First-principles data

Zn7Be5Si6O24 (P1), gap: HSE06, wavelength: 266, thickness: 500; r2SCAN with independent particles and HSE06's gap, at 266 nm; sub-direct-gap refractive index n(266 nm) 1.74; double refraction at 266 nm (if that is longer than the direct-gap wavelength) 0.020
Ta2NbO8 (No. 2); HSE06; theoretical minimum direct band gap 4.08 eV
MgSe (No. 109); DD-RSH-CAM with spin-orbit coupling; theoretical DD-RSH-CAM direct–fundamental gap difference E_g,dir − E_g 0.32 eV
pyrite IrO2; r²SCAN; average volume per atom 10 Å³ per atom [observed: IrO2 (P42/mnm): volume = 10.68 Å³/atom (diffraction)]
NaAuNb4Br4F24 (No. 2); rev-vdW-DF2; mass density 3.75 g/cc; energy above the convex hull of competing phases 24 meV/atom
ScTiIr2 (Fm-3m); r²SCAN; maximum local magnetic moment 0.35 μB; magnetization 0.13 T; Fermi-level spin polarization magnitude 42 %; energy gain of the FM state over the most stable alternative spin configuration 7 meV per magnetic atom
Sb2SiSe5 (No. 2); r2SCAN+rVV10; E_form -0.3 eV atom⁻¹
FeTiSnO6 (No. 113); r2SCAN+U+rVV10; theoretical E_gap 0.5 eV
Cs3MnCl5 (No. 140); r2SCAN+U; theoretical minimum direct band gap 4.84 eV
Na2Se2O7 (No. 2); HSE06; theoretical minimum direct band gap 5.35 eV; mass density 3.23 g/cc; energy above the convex hull of competing phases -7 meV/atom
La3Ag3Al2 (No. 11); r²SCAN; magnetic moment 0.0 μ_B/atom
Mn2HgGa (No. 123); r²SCAN; E_form -0.1 eV atom⁻¹
La2TiAu4O2 (I4/mmm); r²SCAN; maximum local magnetic moment 0.61 μB; magnetization 0.00 T; Fermi-level spin polarization magnitude 0.00 %; energy gain of the FM state over the most stable alternative spin configuration -10 meV per magnetic atom
CaNb2S6 (No. 2); r²SCAN; average volume per atom 24 Å³ per atom
CdFe4V2O12 (No. 194); r2SCAN+U; maximum local magnetic moment 3.83 μB; energy gain of the FM state over the most stable alternative spin configuration -227 meV per magnetic atom
CaRuO4 (I41/amd); HSE06; theoretical E_gap 2.4 eV
ordered Hg0.4Zn0.6O (No. 164); r2SCAN+rVV10; E_form -1.0 eV atom⁻¹
InTi3N3 (No. 59); r²SCAN; average volume per atom 12 Å³ per atom
Na7AgPd4Te7Se (No. 8); r2SCAN+rVV10; magnetic moment 0.0 μ_B/atom
Dy2O3 (No. 167); r²SCAN; E_form -3.9 eV atom⁻¹ [observed: Dy2O3 (C-type, Ia-3): formation enthalpy = -1869 kJ/mol]
SrCoN (No. 139); a test of r2SCAN's magnetic order (no splitting calculated) (remark: not an altermagnet); mean altermagnetic spin-splitting energy calculated with the HSE06 hybrid functional 0.000 eV
Hf3Se2S (P4/mmm); r²SCAN; average volume per atom 23 Å³ per atom
Mg6ZnFe17O31N (P1); r²SCAN; E_form -1.9 eV atom⁻¹
CrMnFeC (Pna21), (210) surface; r²SCAN; work function 4.4 eV
Mo3C2 (R-3c); r²SCAN; E_form -0.1 eV atom⁻¹ [observed: Mo3C2 (phase not stated): formation enthalpy = -64 kJ/mol, or -0.133 eV/atom]
BaRu2O5 (No. 164); r²SCAN; average volume per atom 13 Å³ per atom
NbFe4Ru2Al5 (No. 10); r²SCAN; maximum local magnetic moment 2.10 μB; magnetization 0.00 T; Fermi-level spin polarization magnitude 0.00 %; energy gain of the FM state over the most stable alternative spin configuration -25 meV per magnetic atom
Fe7CoRh6 (No. 123); r²SCAN; mass density 9.64 g/cc; energy above the convex hull of competing phases 6 meV/atom; atomization energy per atom 5.23 eV atom⁻¹; DOS at E_F 0.79 per eV per atom
ordered Ba0.5Ca0.5SnSb2 (No. 11); r²SCAN; average volume per atom 34 Å³ per atom
ScV2Ge (No. 47); r²SCAN; average volume per atom 16 Å³ per atom
YCr2Si2C (No. 123); PBEsol (remark: the magnetic order is undecided); magnetic moment 0.2 μ_B/atom
FeRhO3 (No. 160); r2SCAN+U, by a search for non-collinear orders; total magnetization from a noncollinear calculation 0.00 μB per formula unit